Compound & Symmetry & Case & Method & Result & experiment \\
\hline
Ta$_2$Ti$_2$WRu$_3$ & P4/mmm & SL with (m, n) = (4, 4) & DFT-LDA & density of states within about 0.4 eV of the Fermi energy 0.666 states/eV per atom & - \\
gadolinium trihydride (GdH$_3$) & P6$_3$/mmc & - & OFR2 & V/N 9.7 Å³/atom & GdH3 (P-3c1): volume = 10.13 Å³/atom (diffraction) \\
CeAuSi & P6$_3$mc & - & TM & magnetic moment 0.34 μ_B/atom & - \\
ScInTe$_2$ & P$\bar{3}$m1 & SL with (m, n) = (1, 1) & PET-OMat-S (machine-learned potential) & Debye temperature derived from elastic moduli 193.0 K & - \\